Within a hybrid's calculation of manganese's light (HSE06 ΔSCF on r2SCAN+U's structure, scaled to measurement), Ba3SrCa2W2O12 [P1] is found to have a luminescence energy of divalent manganese of 1.937 eV.
(NH4)8Si(TeBr6)3Br6 [Pm-3m] was studied in HSE06+D3, where its V/N equals 16.9 Å^3/atom.
MnRh$_{6}$Sc$_{5}$ [#71] was studied in r2SCAN, where its calculated density equals 7.71 g/cc, its formation energy ΔE$_{cp}$ relative to the most competing phases equals 3 meV per atom, its cohesive energy (E$_{coh}$) equals 5.65 eV atom⁻¹ and its DOS at the Fermi level equals 0.23 per eV per atom.
Within r2SCAN+rVV10, β-Mg2P2O7 [C2/m] is found to have a shear modulus of elasticity of 73 GPa and a Young's modulus E of 185 GPa.
Within r2SCAN, Ir$_{2}$W [#63] is found to have a bulk elastic modulus of 370 GPa.
AlIr$_{3}$Sc$_{2}$ [#65] was studied in PBEsol, where its bulk elastic modulus equals 201 GPa.
Ir$_{5}$La$_{8}$Sr [#12] was studied in r2SCAN, where its enthalpy of formation equals -0.67 eV atom⁻¹.
The (015) surface of Sr3Zn4Ge4 [Immm] was studied in r2SCAN+rVV10, where its surface energy equals 1.01 J/m^2.
CoGaMn [#107] was studied in r2SCAN, where its shear modulus of elasticity equals 71 GPa and its Young's modulus E equals 186 GPa.
Within r2SCAN+rVV10, a big-cube Cu$_{2}$OZr$_{4}$(311) slab is found to have a surface energy of 2.20 J/m^2.
In$_{2}$O$_{7}$Ti$_{2}$ [#12] was studied in r2SCAN, where its energy of the self-trapped hole level above the valence band maximum equals 1.70 eV, its stabilisation energy of the self-trapped hole relative to the delocalised hole equals 0.47 eV and its depth of the self-trapped hole level on O equals 1.70 eV.
Within r2SCAN, with the LDA for the positron, cobalt blue (Al$_{2}$CoO$_{4}$) is found to have a bulk positron lifetime of 141.6 ps.
Within r2SCAN, an In$_{2}$NSc$_{2}$(0001) slab [#166] is found to have a work function φ of 4.38 eV.
Al$_{3}$InP$_{4}$ [#215] was studied in r2SCAN, where its V/N equals 21.7 Å^3/atom.
Within r2SCAN+U+rVV10, Ba$_{8}$O$_{22}$V$_{7}$ [#12] (remark: the magnetic order is undecided) is found to have a magnetization M of 0.19 μB per atom.
Within r2SCAN, MgPt$_{5}$Sb [#123] is found to have a magnetization M of 0.00 μB per atom.
an InLa$_{2}$(10-12) slab [#187] was studied in r2SCAN, where its surface energy equals 0.83 J/m^2.
Within r2SCAN, Ru$_{48}$W$_{15}$Y [#42] is found to have an enthalpy of formation of -0.03 eV atom⁻¹.
Within r2SCAN+rVV10, a wurtzite-derived Mg$_{2}$N$_{3}$Sb(100) slab [#36] is found to have a surface energy of 1.56 J/m^2.
Cu16B15AsSe32 [I-4] was studied in r2SCANh, where its theoretical E$_{gap}$ equals 1.55 eV.
an AuCs$_{3}$Sn$_{4}$(110) slab [#59] was studied in r2SCAN, where its surface energy equals 0.18 J/m^2.
Within r2SCAN, GdPd2Ga [Pnma] is found to have a shear modulus of elasticity of 35 GPa and a Young's modulus E of 95 GPa.
Within r2SCAN, N$_{6}$Nb$_{3}$Ti [#11] is found to have a magnetization M of 0.00 μB per atom.
Cd2ZnSe2S [Cmc21] was studied in HSEsol, where its magnetization M equals 0.00 μB per atom.